Simulation summary

DFT (r2SCAN) predicts that trisodium borate (Cmc21, No. 36) has a volume of 11.9 Å³ per atom. Experimentally, Na3BO3 (P21/c) has a volume of 12.18 Å³/atom (diffraction). r2SCAN+D4 gives PtHf2N2Br4 (C2/m, No. 12) a volume of 23.6 Å³ per atom. r2SCAN+rVV10 gives K3AgCl2 (P-3m1, No. 164) a volume of 32.9 Å³ per atom. DFT (r2SCAN) gives IrIn3 (P42/mnm, No. 136) a volume of 22.5 Å³ per atom. DFT (r2SCAN) predicts that lithium zinc phosphide (P-4m2, No. 115) has a volume of 16.2 Å³ per atom. In experiments on LiZnP (F-43m), the volume is 16.08 Å³/atom (diffraction). r2SCAN+rVV10 predicts that Rb2KH2(BH4) (P3m1, No. 156) has a volume of 18.0 Å³ per atom. DFT (r2SCAN) predicts that MgSc2Te4 (Fd-3m, No. 227) has a volume of 31.7 Å³ per atom. DFT (PBEsol) predicts that MgSiH6 (R-3, No. 148) has a volume of 8.2 Å³ per atom. r2SCAN+rVV10 predicts that HfP2S7 (C2, No. 5) has a volume of 26.2 Å³ per atom. DFT (r2SCAN) gives Al3BS6 (P1, No. 1) a volume of 19.7 Å³ per atom. hybrid DFT (HSE06) predicts that BeGeN2 (Pmc21, No. 26) has a volume of 9.1 Å³ per atom. DFT (r2SCAN) gives Na3Br3(ClO2)2 (C2/m, No. 12) a volume of 20.9 Å³ per atom. r2SCAN+rVV10 predicts that digallium triselenide (R3m, No. 160) has a volume of 23.4 Å³ per atom. In experiments on Ga2Se3 (Cc), the volume is 24.56 Å³/atom (diffraction). r2SCAN+rVV10 predicts that NaAuBr4 (I4/mcm) has a volume of 28.5 Å³ per atom. DFT (PBEsol) predicts that Sr2YN2 (P-3m1, No. 164) has a volume of 21.7 Å³ per atom. DFT (r2SCAN) gives Ca2PbO4 (Pbam) a volume of 13.8 Å³ per atom. When it is measured, the volume is 13.73 Å³/atom (diffraction).